Computed values

Task: estimate the rev-vdW-DF2 result for thallium tetrafluoroaluminate (P4/mmm, No. 123).
Answer: magnetization M 0.0 μ_B/atom

Q: What does DFT-r2SCAN give for AlGa2Fe (P-42_1m, No. 113) (temperature: 300)?
A: The κL along the highest-κ direction at 300 K (r2SCAN, BTE) is 6.54 W/(m K), the isotope-pure κph at T = 300 K, averaged over directions (BTE, r2SCAN) is 6.17 W/(m K), the 4ph scattering rate Γ_4ph normalised by the total rate for heat-carrying modes at 300 K (BTE with r2SCAN force constants) is 5.5 %, the MFP below which phonons contribute 50% of κ_lat at 300 K (r²SCAN, BTE) is 73.3 nm, the κph,a (300 K, r2SCAN BTE) is 6.54 W/(m K) and the BTE-calculated b-direction phonon thermal conductivity κph at 300 K in r2SCAN is 6.54 W/(m K).

Q: What does r²SCAN+rVV10 give for Sr4SiAs4 (P-43n, No. 218)?
A: The magnetization M is 0.0 μ_B/atom.

Task: estimate the r²SCAN+U result for FeSbO4 (Pbcn).
Answer: crystal density 6.02 g/cm^3
Experiment gives FeSbO4 (rutile, P42/mnm) a density of 6 g/cm³ (powder).

Task: estimate the r²SCAN+rVV10 result for gold monochloride (F-43m, No. 216).
Answer: crystal density 7.50 g/cm^3, energy relative to competing phases 432 meV per atom, E_coh 2.45 eV atom⁻¹ and DOS(EF) 0.03 per eV per atom
Experimentally, AuCl (I41/amd) has a cohesive energy of 526 kJ/mol (heats of formation). Experimentally, AuCl (orthorhombic) has a density of 7.6 g/cm³ (298 K).

Task: estimate the DFT-r2SCAN result for zircon terbium orthovanadate.
Answer: average volume per atom 13 Å3/atom
When it is measured, the volume is 13.58 Å³/atom (diffraction).

Task: estimate the harmonic phonons in HSE06 (as a correction to r²SCAN's) result for Ta2Ru4ZnSn (P4/mmm) (element: Sn).
Answer: lowest ω_opt(Γ) from HSE06 (< 0 if imaginary) 129 1/cm, ω_max(Γ) (HSE06, no LO-TO splitting) 249 1/cm, lowest phonon frequency at cell-doubling wavevectors (HSE06, negative if imaginary) 85 1/cm, HSE06 most negative phonon frequency (0 if no imaginary modes) 0 1/cm, maximum phonon frequency (HSE06) 282 1/cm and HSE06 mean phonon frequency ⟨ω⟩ 182 1/cm

Task: estimate the DFT-r2SCAN result for the (0 1 3) surface of Zn5Au5Ca2 (Pmmm, No. 47).
Answer: surface energy 0.9 J m-2

Q: What does r²SCAN, Reuss's bound at 300 K give for Sn4Zn2Li3 (P6_3/mmc, No. 194)?
A: The BR (300 K, r2SCAN) is 42.4 GPa.

Task: estimate the DFT-r2SCAN result for sodium zinc orthosilicate (C222_1, No. 20).
Answer: formation energy from the elements -2.3 eV atom⁻¹

Q: What does DFT-r2SCAN give for gamma-silver(I) iodide?
A: The magnetization M is 0.0 μ_B/atom.

Task: estimate the DFT-r2SCAN result for the (20-1) surface of Sc2InS4 (C2/m) (remark: may be polar).
Answer: surface energy 0.4 J m-2

Task: estimate the DFT-r2SCAN result for the (1 0 -1) surface of nickel(II) metavanadate (C2/m, No. 12).
Answer: surface energy 0.6 J m-2

Task: estimate the DFT-r2SCAN result for Ga2NiLa (Cmmm, No. 65).
Answer: magnetization M 0.0 μ_B/atom

Q: What does r²SCAN+D3 give for ZrInSe2S (P-3m1, No. 164)?
A: The average volume per atom is 26 Å3/atom.

Q: What does DFT-r2SCAN give for CaP (Fm-3m) (remark: the magnetic order is undecided)?
A: The max. atomic moment is 0.38 μB, the saturation magnetization is 0.00 T, the abs(P(EF)) is 0.00 % and the energy of the lowest non-ferromagnetic order relative to the ferromagnetic state is -1.6 meV per magnetic atom.